First-principles data

CsAg (Fm-3m)
functional: HSE
calculated smallest direct gap: 1.35 eV

α-PbO2-type SnO2 (Pbcn)
functional: GGA-PBE
rigidity modulus: 78.3 GPa
E-modulus: 203 GPa
experiment: SnO2 (P42/mnm): shear modulus 101.8 GPa (single crystal, average of measured elastic constants), Young's modulus 233 GPa

BaLu₂F₈ (C2/m)
functional: HSE
calculated smallest direct gap: 9.53 eV
crystal density: 7.03 g/cm³
energy relative to the most stable decomposition products: -14 meV/atom

BaAu₂Se₂ (C2/m)
functional: HSE
calculated smallest direct gap: 1.42 eV

zinc-blende ZnS (F-43m)
functional: r²SCAN
r2SCAN high-frequency relative permittivity: 5.43
experiment: electronic permittivity 5.13

KCa2Tl (Fm-3m)
functional: r²SCAN
magnetic moment per atom: 0.00 μ_B/atom

BaHfCl₆ (P3̄1c)
functional: HSE
calculated electronic band gap: 5.59 eV

Li4TeO5 (P-1)
functional: r²SCAN
calculated electronic band gap: 3.75 eV

Mg(ClO₄)₂ (magnesium perchlorate) (P3̄)
functional: vdW-DF-cx
ΔH_f: -0.52 eV/atom
experiment: Mg(ClO4)2 (P21/c): formation enthalpy -588.3 kJ/mol (298 K)

SrAg₄As₂ (R3̄m)
functional: GGA-PBE
crystal density: 7.41 g/cm³
energy relative to the most stable decomposition products: 22 meV/atom
cohesive energy per atom: 2.84 eV/atom
DOS(E_F): 0.101 per eV per atom

As2Se2S (R-3m)
functional: r2SCAN+rVV10
cell volume per atom: 22.1 Å3/atom

LiNi₂Zn₅ (P4/mmm)
functional: r²SCAN
cell volume per atom: 12.3 Å3/atom

V₄WO₁₃ (Pmm2)
functional: r²SCAN
crystal density: 4.26 g/cm³
energy relative to the most stable decomposition products: 19 meV/atom
cohesive energy per atom: 5.95 eV/atom

Sr₃Os₂O₉ (R3̄m)
functional: GGA-PBE
DOS(E_F): 0.39 per eV per atom

KCu3O2 (P-3m1)
functional: r2SCAN+rVV10
crystal density: 4.18 g/cm³
energy relative to the most stable decomposition products: 76 meV/atom
cohesive energy per atom: 3.92 eV/atom

Cs2LuAlO4 (Pca21)
functional: r²SCAN
magnetic moment per atom: 0.00 μ_B/atom

Zr₂Ti₃Si₄ (P2₁/c)
functional: r²SCAN
cell volume per atom: 16.2 Å3/atom

Sr₄CaO₅ (C2/m)
functional: HSE
cell volume per atom: 16.5 Å3/atom

Li₄Cr₂H₁₃ (P1)
functional: r²SCAN
calculated smallest direct gap: 1.06 eV

V₄CN₃ (Pm3̄m)
functional: r²SCAN
ΔH_f: -1.04 eV/atom

TlPrHgTe₃ (P6₃mc)
functional: r2SCAN+rVV10
incompressibility: 36 GPa

layered perovskite Li₂La₂Ti₃O₁₀
functional: r²SCAN
crystal density: 5.06 g/cm³
energy relative to the most stable decomposition products: 15 meV/atom
cohesive energy per atom: 6.50 eV/atom

NiPdF4 (I41md)
functional: r2SCAN+U
magnetic moment per atom: 0.00 μ_B/atom

KNa₂VO₄ (Pmn2₁), gap: HSE06
functional: the Bethe-Salpeter equation (on r2SCAN's bands, from HSE06's gap)
first bright exciton energy (based on the HSE06 gap): 2.85 eV